crystal & symmetry & system & theory & remark & result & lab value \\
\hline
KLu2FeO6 & R-3, No. 148 & - & r2SCAN meta-GGA & without LO-TO splitting & highest-frequency Γ mode without LO–TO splitting 706 1/cm & - \\
La4O4TeS & Cmmm & +1.6% biaxial strain in the (100) plane & r²SCAN+D4 & without LO-TO splitting & highest-frequency Γ mode without LO–TO splitting 534 1/cm & - \\
SnSe2 (tin diselenide) & I4/mcm, No. 140 & - & r²SCAN+rVV10 & - & computed electronic band gap 0.00 eV & SnSe2 (P-3m1): band gap = 1.0 eV \\
Ca2Ta2O7 & Fd-3m & - & DFT-LDA & doubtful: it includes the strain energy of another functional's geometry & E_form -3.43 eV per atom & - \\
NaIrF6 & R-3, No. 148 & - & DFT (PBEsol) & doubtful: it relaxed to a cell whose proportions differ from the given one's by over 8% & lowest optical-branch frequency at the BZ center (negative for an imaginary mode) 50.41 1/cm & - \\
V2Pd2C & R-3m, No. 166 & - & rMS-RPBEl & - & average volume per atom 12.4 Å³ per atom & - \\
TaNi5 & Cmmm & - & PET-OMat-S (machine-learned potential) & without LO-TO splitting & highest-frequency Γ mode without LO–TO splitting 265 1/cm & - \\
ordered Ti0.5Zr0.5VSi & I4mm, No. 107 & - & HSE06 hybrid DFT & - & computed electronic band gap 0.00 eV & - \\
ordered In0.5Ga0.5As0.75Sb0.25 & P3m1, No. 156 & -0.8% uniaxial strain along [1-100] & r2SCAN meta-GGA & - & average volume per atom 27.1 Å³ per atom & - \\
ordered CdSe0.5S0.5 & C2/m, No. 12 & - & r2SCAN meta-GGA & - & E_form -0.70 eV per atom & - \\
Ca3GaO & Pm-3m, No. 221 & -1.6% biaxial strain in the (001) plane & MACE-MPA-0 (machine-learned potential) & without LO-TO splitting & highest-frequency Γ mode without LO–TO splitting 293 1/cm & - \\
InHfZn & I4mm & - & PET-OMat-S (machine-learned potential) & - & E_form -0.09 eV per atom & - \\
CsSrScI6 & P312, No. 149 & - & r2SCAN meta-GGA & - & average volume per atom 52.7 Å³ per atom & - \\
ordered AgGaS1.5Te0.5 & C2, No. 5 & -1.5% biaxial strain in the (010) plane & OFR2 & - & E_strain 1.966 meV atom⁻¹; mean biaxial stress (tension positive) -0.932 GPa & - \\
Hf2N (dihafnium nitride) & I41/amd, No. 141 & - & DFT (PBEsol) & - & lowest optical-branch frequency at the BZ center (negative for an imaginary mode) 118.9 1/cm & - \\
Sc2GaC & R3m, No. 160 & - & DFT (PBEsol) & without LO-TO splitting & highest-frequency Γ mode without LO–TO splitting 520 1/cm & - \\
MoSeTe & R3m, No. 160 & +1.5% biaxial strain in the (0001) plane & rev-vdW-DF2 & - & average volume per atom 23.3 Å³ per atom & - \\
Ca2Pd3Si & R-3m, No. 166 & +2% biaxial strain in the (11-20) plane, other dimensions held & r2SCAN meta-GGA & - & average nearest-neighbour interatomic distance 2.740 Å; minimum first-shell coordination distance d_min of Ca 2.985 Å; longest Ca–X distance (X = first-shell neighbor) 3.409 Å & - \\
LaMoN3 & Cmcm, No. 63 & - & DD-r²SCANH & - & computed electronic band gap 1.98 eV & - \\
Ti3Pt2Au & P4/mmm, No. 123 & on the lattice of Sc3Pt2Au & PBEsol+SOC & - & net magnetization 0.32 μ_B/atom & - \\
TiHf2 & Cmmm, No. 65 & - & HSE06 hybrid DFT & - & E_form 0.23 eV per atom & - \\
WC-type ZrSe & P-6m2, No. 187 & - & DFT (PBEsol) & without LO-TO splitting & highest-frequency Γ mode without LO–TO splitting 240 1/cm & - \\
TiSn3S5Se3 & P3m1, No. 156 & - & optPBE-vdW & doubtful & effective mass of electrons 0.67 m_e & - \\
L12 Ni3Fe & Pm-3m & - & r2SCAN meta-GGA & without LO-TO splitting & highest-frequency Γ mode without LO–TO splitting 292 1/cm & - \\
CdN6 & C2, No. 5 & at 15 GPa & r2SCAN meta-GGA & doubtful: two programs disagree under PBEsol & minimum first-shell coordination distance d_min of Cd 2.173 Å; longest Cd–X distance (X = first-shell neighbor) 2.598 Å & - \\
Y2HfO3 & I4/mmm, No. 139 & on the lattice of Y2HfN3 & revTPSS & - & DOS near E_F (about ±0.2 eV) 0.461 states/eV per atom & - \\
Ga4BSb5 & R3m & on the lattice of Al4BSb5 & HSE06 hybrid DFT & - & DOS near E_F (about ±0.2 eV) 0.024 states/eV per atom & - \\
ordered Ga0.5Al0.5Sb & R3m, No. 160 & - & SCAN & - & computed electronic band gap 0.35 eV & - \\
In2ZnSnN4 & Pm, No. 6 & - & MACE-MPA-0 (machine-learned potential) & - & average volume per atom 15.1 Å³ per atom & - \\
VCu2Al & Fm-3m & - & rSCAN & - & net magnetization 0.53 μ_B/atom & - \\
zinc-blende indium phosphide & F-43m, No. 216 & +3.6% shear strain between [001] and [110] & HSEsol & without LO-TO splitting & highest-frequency Γ mode without LO–TO splitting 312 1/cm & unstrained InP (zincblende, F-43m): highest zone-centre phonon = 308.2 cm⁻¹ (4.2 K, quoted from earlier work) \\
LuAlBr5Cl & P1, No. 1 & - & DFT-LDA & doubtful: it includes the strain energy of another functional's geometry & E_form -1.82 eV per atom & - \\